Calculated properties

cubic CsRbSnBr$_{6}$ (F-43m) by PBE => E$_{form}$ -1.33 eV atom⁻¹
monoclinic HfGeSi$_{4}$N$_{8}$ (Pm) by GFN1-xTB (tight binding) => cell volume per atom 12.3 Å3/atom
MoReSe$_{3}$S, isolated sheet by PBEsol => nearest-neighbor distance averaged over all atoms 2.455 Å, thickness excluding van der Waals radii 3.599 Å, unit-cell edge length a 6.320 Å, cell parameter along the b axis 11.15 Å, S–neighbour distance averaged over the 3 closest atoms 2.406 Å, Se–neighbour distance averaged over the 3 closest atoms 2.523 Å
monoclinic ordered Al$_{2}$Sn$_{0.5}$Ge$_{0.5}$SiO$_{7}$ (Cm) by rigid-ion Morse (force field) => maximum zone-centre phonon frequency ω$_{max}$ of the modelled cell 1069 cm^-1
InBP$_{2}$, thin film exposing the (11-20) face, thickness ≈ 7 Å, indices referred to the ordered cell, N substituted for the outermost P by PBE => nearest-neighbor distance averaged over all atoms 1.912 Å, thickness excluding van der Waals radii 5.168 Å, distance from a substituted site to the nearest host atom in the film 1.387 Å
SnPb3Ge2Si2 (Fmm2) by LDA => density of states N(E) averaged over approximately E$_{F}$ ± 0.4 eV 0.334 states/eV per atom, mixing enthalpy with respect to Pmm2 Sn$_{2}$GeSi and Pmm2 Pb$_{2}$GeSi 15.05 meV per atom
cubic AlN (F-43m), (110) face, 4.7 Å slab by PBE => nearest-neighbor distance averaged over all atoms 1.836 Å, height difference between the highest and lowest nuclei in the film 3.128 Å, minimum atomic pair distance r$_{min}$ 1.803 Å
tetragonal Nb$_{3}$B$_{2}$ (P4/mbm) by PBEsol => density of states N(E) averaged over approximately E$_{F}$ ± 0.4 eV 0.308 states/eV per atom
half-Heusler TiPtSn, substitutional vanadium on the Ti site, 1 of 8 replaced by AM05 (remark: doubtful: it includes the strain energy of another functional's geometry) => substitutional energy 1.88 eV
In2Al3P4As (R3m), (11-20) surface, 8.0 Å film by LDA => conduction band minimum below the vacuum level 4.22 eV
tetragonal ordered Si$_{0.5}$Ge$_{2.5}$N$_{4}$ (I-4) by HSE06@PBE => computed VBM–CBM gap 3.41 eV
Na2ClF (P4/mmm), (110) surface, 10.6 Å film by PBE => conduction band minimum below the vacuum level 1.73 eV
ordered BiSbTe$_{0.5}$Se$_{2.5}$, isolated sheet by PBEsol => mixing energy relative to isostructural BiSbTe$_{3}$ and BiSbSe$_{3}$ sheets 20.60 meV per atom
trigonal Ca$_{2}$AsCl (P3m1), substitutional Cu on the Ca site (Cu$_{\mathrm{Ca}}$) (6-fold site), 1 in every 18, with +1.5% equibiaxial strain parallel to (0001) in the ordered crystal's frame by LDA+U => largest atomic spin magnetic moment 0.076 Bohr magnetons
monoclinic Na$_{2}$CO$_{3}$ by r²SCAN => cell volume per atom 11.1 Å3/atom [experiment: volume = 11.39 Å³/atom (110 K, diffraction)]
monoclinic Ni$_{3}$In$_{2}$Bi$_{2}$ (C2/m) by PBE => minimum atomic pair distance r$_{min}$ 2.626 Å
Co3In2S2 (R-3m), neutral In-on-Co antisite, 28-atom cell by PBEsol => maximum displacement of a host atom from its unrelaxed position 0.535 Å
tetragonal CaN$_{2}$ (I4/mmm), substitutional C on the N site (C$_{\mathrm{N}}$), 1 of 16 replaced by LDA (remark: doubtful: it includes the strain energy of another functional's geometry) => substitutional energy 0.78 eV
ZrVSe4 (Pc), neutral Se vacancy (site 1 of 4), 24-atom cell by PBEsol => average nearest-neighbor outward relaxation at the defect site 0.149 Å, maximum displacement of a host atom from its unrelaxed position 0.240 Å
trigonal InGaAlP$_{3}$ (P3m1), neutral Al self-interstitial (Al$_{\mathrm{i}}$), relative to the pure elements, supercell of 24 atoms by LDA (remark: doubtful: it includes the strain energy of another functional's geometry) => ΔE$_{f}$ 2.71 eV
trigonal Co$_{2}$Ni (P-3m1), (0001) face, 6.0 Å slab by vdW-DF2 (remark: doubtful: it includes the strain energy of another functional's geometry) => surface energy per unit area 1.91 J/m²
orthorhombic Al$_{3}$PAs$_{2}$ (Imm2), neutral Al monovacancy (V$_{\mathrm{Al}}$) (next to 2 As and 2 P), relative to the pure elements, supercell of 30 atoms by r2SCAN+rVV10 (remark: doubtful: it includes the strain energy of another functional's geometry) => ΔE$_{f}$ 5.34 eV
CoCu (C2/m) by MACE-MPA-0 (machine-learned potential) => G$_{VRH}$ 70.10 GPa, isotropic Young's modulus in the Voigt–Reuss–Hill (VRH) scheme 183.7 GPa
GaAlSb2 (Cm), (010) surface, 5.6 Å film by WC => density of states N(E) averaged over approximately E$_{F}$ ± 0.2 eV 0.360 states/eV per atom
CuGa2SiN4 (P-6m2), Sb substituting for Si, 1 in 4 by PBEsol => density of states N(E) averaged over approximately E$_{F}$ ± 0.4 eV 0.102 states/eV per atom
scheelite-type YVO$_{4}$, (001) face, 11.3 Å slab by PBE => nearest-neighbor distance averaged over all atoms 1.826 Å, height difference between the highest and lowest nuclei in the film 10.29 Å, minimum atomic pair distance r$_{min}$ 1.705 Å
trigonal RuFeCl$_{6}$ (P-31m) by rev-vdW-DF2 => unit-cell edge length a 6.008 Å, cell length c 5.814 Å
hexagonal MoN (P6$_{3}$/mmc), neutral Mo monovacancy (V$_{\mathrm{Mo}}$) (site 1 of 2), supercell size: 32 atoms, chemical potential limit: Mo-rich by PET-OMat-S (machine-learned potential) => ΔE$_{f}$ 0.70 eV
monoclinic PdTaNbSe$_{6}$ (Cm), isolated sheet, 2-layer-thick film by rVV10 => density of states N(E) averaged over approximately E$_{F}$ ± 0.2 eV 0.189 states/eV per atom
tetragonal BaCuCoAs$_{2}$ (I-4m2), (100) face, 8.3 Å slab by PW91 => magnetic moment 0.17 μB per atom
monoclinic FeNi$_{6}$ (C2/m) by EAM (force field) => G$_{VRH}$ 76.84 GPa, isotropic Young's modulus in the Voigt–Reuss–Hill (VRH) scheme 200.2 GPa, ν$_{VRH}$ 0.302, aggregate compressional wave velocity V$_{P}$ 5.549 km/s, v$_{t}$ (polycrystal) 2.953 km/s, Debye temperature from elastic constants 441.9 K
monoclinic MnFeCl$_{4}$ (C2/m) by LDA => computed VBM–CBM gap 0.00 eV